Computed values

Q: What does r²SCAN give for MgHfPd2Zn (C2/m, #12)?
A: The theoretical density is 9.61 g/cc, the energy above the lowest-energy combination of other phases is 47 meV per atom, the energy of cohesion is 4.16 eV/atom and the density of states at the Fermi level is 0.27 per eV per atom.

Task: estimate the r2SCAN+rVV10 result for cubic perovskite CsHgCl3.
Answer: volume 29.5 A^3/atom
In experiments on it, the volume is 32.20 Å³/atom (diffraction).

Task: estimate the HSE06 result for Ca2Gd3Bi3TeO13 (C2/m, #12) (remark: the magnetic order is undecided).
Answer: total magnetic moment per atom 0.00 μ_B/atom

Q: What does r2SCAN+U give for TaVO4 (I41md, #109)?
A: The modulus of elasticity in shear is 105 GPa and the E-modulus is 274 GPa.

Q: What does r²SCAN give for Zr2NiN (Cmcm, #63)?
A: The bulk modulus K is 183 GPa.

Task: estimate the r²SCAN result for Ti3CrC4 (P63/mmc, #194).
Answer: modulus of elasticity in shear 197 GPa and E-modulus 474 GPa

Task: estimate the r²SCAN result for MgTa2O6 (Pbcn, #60).
Answer: theoretical density 7.92 g/cc, energy above the lowest-energy combination of other phases 7 meV per atom and energy of cohesion 6.99 eV/atom

Task: estimate the r²SCAN result for the (311) surface of Y2OsRh (Fm-3m, #225).
Answer: surface energy σ 1.85 J/m^2

Task: estimate the r2SCAN+rVV10 result for the (100) surface of As15Te2S16Br15 (P1, #1) (remark: may be polar).
Answer: surface energy σ 0.21 J/m^2

Q: What does the study of doping limits (r2SCAN+rVV10, against HSE06's band edges) give for BiS2 (C2/m, #12)?
A: The n-type doping limit below the conduction band minimum is 0.52 eV.

Task: estimate the PBEsol result for the (0001) surface of Cu5Zr12N18 (P-62m, #189).
Answer: surface energy σ 0.72 J/m^2

Q: What does r2SCAN+rVV10 give for Ca5Sn2As6 (Pbam, #55)?
A: The formation energy from the elements is -1.05 eV/atom.

Q: What does r²SCAN give for Cu13Ta3Nb9O36 (P1, #1)?
A: The formation energy from the elements is -2.12 eV/atom.

Task: estimate the derived from HSE06, and from the study of doping limits (r2SCAN, against HSE06's band edges) result for RhTaO4 (Pnc2, #30).
Answer: energy span from the hole-doping limit to the electron-doping limit 0.75 eV

Q: What does r2SCANh give for Bi3Ge5PoO15(BO3) (P1, #1)?
A: The total magnetic moment per atom is 0.00 μ_B/atom.

Q: What does HSEsol give for Ti2SnO6 (P-31m, #162)?
A: The total magnetic moment per atom is 0.00 μ_B/atom.

Task: estimate the r2SCAN+rVV10 result for LiSrCdAsS (P-3m1, #164).
Answer: modulus of elasticity in shear 32 GPa and E-modulus 79 GPa

Task: estimate the r2SCAN+rVV10 result for AuSn3Se2 (I4/mmm).
Answer: calculated band gap 0.00 eV

Task: estimate the r2SCAN+rVV10 result for the (103) surface of Ca3TeSeS (Imm2).
Answer: surface energy σ 0.52 J/m^2

Q: What does r²SCAN give for the (120) surface of Hf2TaO2N (Amm2)?
A: The surface energy σ is 2.03 J/m^2.

Task: estimate the r²SCAN result for the (021) surface of La3Ge2Si (Cmcm, #63) (remark: on (021), next to La and Si).
Answer: DFT-r2SCAN reaction barrier for N2 dissociation from the adsorbed molecular precursor 0.41 eV and final-state energy for N2 dissociation onto adjacent sites (r2SCAN) -2.97 eV

Task: estimate the HSE06 result for MgZr2O5 (C2/c, #15).
Answer: calculated band gap 5.89 eV

Q: What does r²SCAN give for the (110) surface of Co7NiSi16 (Fm-3m) (no spin)?
A: The surface energy σ is 1.92 J/m^2.

Task: estimate the r²SCAN result for MgZrN2 (I41/amd, #141).
Answer: volume 11.4 A^3/atom

Task: estimate the PBEsol result for Ti2TaMo3Ru (Pnma, #62) (compare: mixture).
Answer: volume calculated with the PBEsol functional 15.28 A^3/atom and PBEsol formation energy -0.312 eV/atom

Q: What does HSE06 give for BaBi2O6 (P63/mcm, #193)?
A: The total magnetic moment per atom is 0.00 μ_B/atom.

Q: What does r²SCAN give for Ta6MoN7 (P31)?
A: The bulk modulus K is 361 GPa.

Task: estimate the r²SCAN result for the (110) surface of Y2AuAl (Fm-3m, #225).
Answer: work function φ 3.71 eV

Q: What does r2SCAN+rVV10 give for Ac4O5S (P-3m1, #164)?
A: The ionisation energy of a hydrogen-like donor is 27.73 meV, the effective donor Bohr radius a_D is 14.2 angstrom and the ε_static (point-charge screening) is 18.1.

Task: estimate the r²SCAN result for NaMn7Ir6As (P4/nmm).
Answer: theoretical density 12.32 g/cc, energy above the lowest-energy combination of other phases 67 meV per atom, energy of cohesion 5.07 eV/atom and density of states at the Fermi level 0.45 per eV per atom

Q: What does r²SCAN give for TiO2(B) (C2/m)?
A: The modulus of elasticity in shear is 68 GPa and the E-modulus is 182 GPa.
When TiO2 (P42/mnm) is measured, the Young's modulus is 284.2 GPa (density 4250 kg/m3, read from graph). When TiO2 (rutile, P42/mnm) is measured, the shear modulus is 109.48 GPa (single crystal, 298 K, Hill average from single-crystal constants, Brillouin scattering).

Q: What does PBEsol give for Ta2WAu (P4/nmm, #129)?
A: The modulus of elasticity in shear is 76 GPa and the E-modulus is 206 GPa.